crystal	symmetry	system	measured	functional	remark	result
hexagonal close-packed zinc	-	at 15 GPa	-	PBE	-	DOS near E_F (about ±0.2 eV) 0.204 states/eV per atom; average Fermi velocity 11.89 10⁵ m/s
NbW2Mo	P2/m, monoclinic	+1% biaxial strain in the (001) plane	-	r2SCAN	-	DOS near E_F (about ±0.2 eV) 0.392 states/eV per atom; average Fermi velocity 7.796 10⁵ m/s; E_strain 4.036 meV per atom; mean in-plane normal stress in the tension-positive convention 4.143 GPa
AuGaTe2	P3m1, trigonal	+1% biaxial strain in the (0001) plane	-	optB88-vdW	-	DOS near E_F (about ±0.2 eV) 0.327 states/eV per atom; E_strain 1.649 meV per atom; mean in-plane normal stress in the tension-positive convention 0.835 GPa
B20 nickel monosilicide	-	-	-	r2SCAN	-	DOS near E_F (about ±0.2 eV) 0.311 states/eV per atom
Ti2IrCu	P21/m, monoclinic	-	-	rev-vdW-DF2	-	DOS near E_F (about ±0.2 eV) 0.893 states/eV per atom
ordered Hf0.2Zr0.6Ti0.2N	Cm, monoclinic	-	-	r2SCAN	-	DOS near E_F (about ±0.2 eV) 0.363 states/eV per atom
HfWCN	P3m1, trigonal	-	-	r2SCAN	-	DOS near E_F (about ±0.2 eV) 0.359 states/eV per atom; average Fermi velocity 3.691 10⁵ m/s
ordered Sn0.2Ge0.1Si0.7	R3m, rhombohedral	-1.5% biaxial strain in the (0001) plane	-	r2SCAN	-	DOS near E_F (about ±0.2 eV) 0.083 states/eV per atom; E_strain 5.900 meV per atom; mean in-plane normal stress in the tension-positive convention -2.770 GPa
tin ditelluride	P63mc, hexagonal	-	-	r2SCAN	doubtful	DOS near E_F (about ±0.2 eV) 0.320 states/eV per atom
β-cobalt	-	-	Young's modulus 199.7 GPa (β (fcc), 298 K), Poisson's ratio 0.337 (β (fcc), 298 K); Co (P63/mmc): longitudinal speed of sound 5.827 km/s (298 K)	LDA	doubtful	DOS near E_F (about ±0.2 eV) 1.266 states/eV per atom; spin polarization near the Fermi level -53.97 %; E_Hill 321.8 GPa; Poisson's ratio ν_H in the Hill approximation 0.295; v_L (polycrystal) 6.622 km/s
TiVMn2B2	Fmm2, orthorhombic	+1.5% shear strain between [010] and [100]	-	PBEsol	-	DOS near E_F (about ±0.2 eV) 0.842 states/eV per atom; spin polarization near the Fermi level 9.37 %; highest spin moment of any atom 0.328 μ_B; E_strain 1.607 meV per atom; tangential stress 3.534 GPa
Ni2In3	P-3m1, trigonal	+2% biaxial strain in the (0001) plane	-	PBE	-	DOS near E_F (about ±0.2 eV) 0.382 states/eV per atom; mean in-plane normal stress in the tension-positive convention 3.172 GPa
TiCrO3	R32	-	-	PBE+U	doubtful	DOS near E_F (about ±0.2 eV) 0.282 states/eV per atom; spin polarization near the Fermi level -97.30 %; highest spin moment of any atom 2.718 μ_B
ZrV2Nb2N5	Imm2, orthorhombic	-	-	PBEsol	-	DOS near E_F (about ±0.2 eV) 0.559 states/eV per atom
Nb3Sb	Pm-3n, cubic	-0.8% uniaxial strain along [001]	-	PBE	doubtful	DOS near E_F (about ±0.2 eV) 0.487 states/eV per atom
Fe2CoPd	Pmmm, orthorhombic	-	-	WC	-	DOS near E_F (about ±0.2 eV) 1.020 states/eV per atom; average Fermi velocity 2.776 10⁵ m/s; spin polarization near the Fermi level -66.51 %; highest spin moment of any atom 2.704 μ_B
ordered NiAs0.5Sb0.5	P-6m2, hexagonal	at 2 GPa	-	PBEsol	-	DOS near E_F (about ±0.2 eV) 0.504 states/eV per atom; average Fermi velocity 5.947 10⁵ m/s
Ca2In3As3	P4mm, tetragonal	+0.5% uniaxial strain along [110]	-	PBEsol	-	DOS near E_F (about ±0.2 eV) 0.283 states/eV per atom; E_strain 0.102 meV per atom; σ_uniaxial (tensile > 0) 0.297 GPa
Mg2MoN2F	P-6m2, hexagonal	-	-	r2SCAN	-	DOS near E_F (about ±0.2 eV) 0.321 states/eV per atom
ordered Na0.5Li0.5FeP	P4mm, tetragonal	-0.5% biaxial strain in the (001) plane	-	PBE	-	DOS near E_F (about ±0.2 eV) 0.452 states/eV per atom
Pt3Se4Te2	C2/m, monoclinic	at 1.5 GPa	-	PBE	doubtful	DOS near E_F (about ±0.2 eV) 0.310 states/eV per atom
GeBi2S4	-	2D slab, on the lattice of GeBi2Se4	-	r2SCAN	-	DOS near E_F (about ±0.2 eV) 0.212 states/eV per atom
AuBSe2	P3m1, trigonal	-4.5% biaxial strain in the (0001) plane, other dimensions held	-	rSCAN	-	DOS near E_F (about ±0.2 eV) 0.196 states/eV per atom
TiMo7	P2/m, monoclinic	+3.6% shear strain between [100] and [010]	-	LDA (VWN)	-	DOS near E_F (about ±0.2 eV) 0.558 states/eV per atom
rock salt vanadium mononitride	-	-	-	PBE	-	DOS near E_F (about ±0.2 eV) 0.832 states/eV per atom; average Fermi velocity 4.493 10⁵ m/s
Fe3Co2Pt	P-3m1, trigonal	-	-	PBE	-	DOS near E_F (about ±0.2 eV) 1.015 states/eV per atom; spin polarization near the Fermi level -73.06 %; highest spin moment of any atom 2.800 μ_B
fluorite-type cobalt disilicide	-	-	-	LDA	-	DOS near E_F (about ±0.2 eV) 0.334 states/eV per atom; average Fermi velocity 7.609 10⁵ m/s
PtCoGe2	Pmc21, orthorhombic	-	-	revTPSS	-	DOS near E_F (about ±0.2 eV) 0.251 states/eV per atom
Co6PtNi	P-6m2, hexagonal	-1% uniaxial strain along [11-20]	-	PBEsol	-	DOS near E_F (about ±0.2 eV) 0.703 states/eV per atom; spin polarization near the Fermi level -51.70 %; highest spin moment of any atom 1.677 μ_B; E_strain 1.106 meV per atom; σ_uniaxial (tensile > 0) -3.276 GPa
ZrSi	Fm-3m	-	-	PBEsol	-	DOS near E_F (about ±0.2 eV) 0.248 states/eV per atom; average Fermi velocity 4.488 10⁵ m/s; Hill shear modulus 48.04 GPa; E_Hill 127.3 GPa; ΔE (vs. Pnma phase) 280.0 meV per atom; Poisson's ratio ν_H in the Hill approximation 0.325
PbCdS2	P4/mmm, tetragonal	at 1.5 GPa	-	r2SCAN	-	DOS near E_F (about ±0.2 eV) 0.099 states/eV per atom
NbMo2CN2	P-6m2	+1% biaxial strain in the (11-20) plane	-	PBEsol	-	DOS near E_F (about ±0.2 eV) 0.301 states/eV per atom; E_strain 5.072 meV per atom; mean in-plane normal stress in the tension-positive convention 8.014 GPa